formula	symmetry	system	functional	remark	result	observed
MgCdZn$_2$O$_4$	I$\bar{4}$m2, tetragonal	+1% (001) biaxial strain	M06-2X	-	calculated smallest direct gap 7.253 eV	-
HfSiO$_4$	P4/nbm, tetragonal	-	HSE06	-	calculated smallest direct gap 5.830 eV	-
MgZn$_2$S$_3$	P3m1, trigonal	-	CAM-B3LYP	-	calculated smallest direct gap 6.257 eV	-
Sr$_2$PtH$_4$	I4/mmm, tetragonal	-2% (001) biaxial strain	HSE06	-	calculated smallest direct gap 1.750 eV; strain energy 3.601 meV/atom; mean in-plane stress σ$_∥$ (positive = tensile) -2.013 GPa	-
Mg$_2$ZnCdTe$_4$	Pm, monoclinic	+1.2% (001) biaxial strain	rev-vdW-DF2	-	calculated smallest direct gap 1.301 eV	-
YTaN$_2$O	Pmc2$_1$, orthorhombic	-	GW (G0W0@PBEsol)	-	calculated smallest direct gap 2.871 eV	YTaN2O (alloy, Pnma): band gap 2.1 eV (diffuse reflectance)
Sr4PbO5	I4	-	RS-DDH	-	calculated smallest direct gap 4.776 eV	-
Li$_2$SnO$_3$	Cmmm, orthorhombic	-	DSH	-	calculated smallest direct gap 6.045 eV	-
Li2Ga2SeTe3	C2	-	PBEsol	-	calculated smallest direct gap 1.758 eV	-
LaFCl$_2$	P6$_3$/mmc, hexagonal	-	HSE06+D3	-	calculated smallest direct gap 6.033 eV	-
SnC	P3m1, trigonal	-	PBEsol	-	calculated smallest direct gap 0.850 eV	-
HgGeS	P3m1	+2.4% biaxial strain in the (0001) plane	SCAN	-	calculated smallest direct gap 1.475 eV	-
CdPtSn$_2$O$_6$	Cmmm, orthorhombic	P = 3 GPa	HISS	doubtful	calculated smallest direct gap 2.687 eV	-
Ga2AlSb3	P3m1	-	DSH	-	calculated smallest direct gap 0.913 eV	-
BaZnOSe	P3m1, trigonal	-	r²SCAN	-	calculated smallest direct gap 2.428 eV	-
SrHfO$_3$	Cmcm, orthorhombic	-	HSE06	-	calculated smallest direct gap 5.611 eV	SrHfO3 (Pnma): band gap 6.1 eV (film, spectroscopic ellipsometry)